Calculated properties

Task: estimate the GGA-PBEsol result for B2 Ba1 Bi2 S8 Sr1 in Cm, monoclinic.
Answer: mean clamped-ion dielectric constant 7.661 and isotropically averaged refractive index n(λ → ∞) 2.768

Task: estimate the SOGGA result for In1 O6 Sn1 Sr1 Y1 in R3, rhombohedral.
Answer: mean clamped-ion dielectric constant 4.320, isotropically averaged refractive index n(λ → ∞) 2.079 and linear birefringence (e-ray index minus o-ray index) -0.069

Q: What does r²SCAN give for anatase TiO₂ in I4₁/amd, tetragonal (+1.5% shear strain between [001] and [100])?
A: The mean clamped-ion dielectric constant is 6.014 and the isotropically averaged refractive index n(λ → ∞) is 2.452.
In the lab, unstrained TiO2 (anatase, I41/amd) shows an electronic permittivity of 6.25 (at 600 nm) and a refractive index of 2.56 (single crystal, at 589 nm, natural mineral).

Q: What does GGA-PBEsol give for GaB2N2P in I-4m2 (remark: doubtful)?
A: The mean clamped-ion dielectric constant is 7.709, the average lattice thermal conductivity at 300 K is 48.06 W m-1 K-1, the phonon thermal conductivity perpendicular to the c-axis at 300 K is 57.44 W m-1 K-1, the c-axis κ_lat at 300 K is 29.30 W m-1 K-1, the isotropic average of the lattice thermal conductivity tensor at 300 K in the absence of isotopic disorder is 50.98 W m-1 K-1 and the isotropically averaged refractive index n(λ → ∞) is 2.776.

Task: estimate the GGA-PBEsol result for Fr1 Hg1 Li1 Se2 in I-4m2, tetragonal (remark: doubtful).
Answer: mean clamped-ion dielectric constant 6.997 and isotropically averaged refractive index n(λ → ∞) 2.645

Task: estimate the GGA-PBEsol result for I4 Li2 Na1 Tl1 in Cmmm, orthorhombic.
Answer: mean clamped-ion dielectric constant 4.469 and isotropically averaged refractive index n(λ → ∞) 2.114

Q: What does r²SCAN give for ScInCdSe3 in Cmcm (remark: doubtful: this method may have relaxed the cell to another structure than the given one)?
A: The mean clamped-ion dielectric constant is 9.515.

Q: What does GGA-PBEsol give for NaCa2InBr6 in R3?
A: The mean clamped-ion dielectric constant is 3.571, the isotropically averaged refractive index n(λ → ∞) is 1.890 and the linear birefringence (e-ray index minus o-ray index) is -0.032.

Q: What does GGA-PBEsol give for As2 Ba4 Br1 H1 in R-3m, rhombohedral (remark: doubtful)?
A: The mean clamped-ion dielectric constant is 7.179 and the isotropically averaged refractive index n(λ → ∞) is 2.679.

Task: estimate the AK13 result for In1 O12 Y7 in Pm, monoclinic.
Answer: mean clamped-ion dielectric constant 4.403 and isotropically averaged refractive index n(λ → ∞) 2.098

Task: estimate the r²SCAN result for Bi1 S1 Se3 Tl2 Y1 in Pm, monoclinic.
Answer: mean clamped-ion dielectric constant 10.27 and isotropically averaged refractive index n(λ → ∞) 3.204

Q: What does r²SCAN give for Bi1 Cd2 P3 Si2 in C2, monoclinic (remark: doubtful)?
A: The mean clamped-ion dielectric constant is 12.26 and the isotropically averaged refractive index n(λ → ∞) is 3.501.

Q: What does r²SCAN+D3(BJ)-ATM give for S2 Sn1 in Pna2₁, orthorhombic?
A: The mean clamped-ion dielectric constant is 5.391 and the isotropically averaged refractive index n(λ → ∞) is 2.322.
Experimentally, S2 Sn1 (P-3m1) has an electronic permittivity of 5.7 (along c) and a refractive index of 2.85 (in the basal plane).

Task: estimate the GGA-PBEsol result for Cs1 I6 Tl2 Y1 in R3, rhombohedral.
Answer: mean clamped-ion dielectric constant 4.297, isotropically averaged refractive index n(λ → ∞) 2.073 and linear birefringence (e-ray index minus o-ray index) -0.023

Q: What does GGA-PBEsol give for Ba1 O6 Sb1 Sc1 Sr1 in F-43m, cubic?
A: The mean clamped-ion dielectric constant is 4.432, the isotropically averaged refractive index n(λ → ∞) is 2.105 and the linear birefringence (e-ray index minus o-ray index) is 0.000.

Q: What does r²SCAN give for Nb2 O8 Sc1 Y1 in I-4, tetragonal?
A: The mean clamped-ion dielectric constant is 4.799, the isotropically averaged refractive index n(λ → ∞) is 2.191 and the linear birefringence (e-ray index minus o-ray index) is -0.090.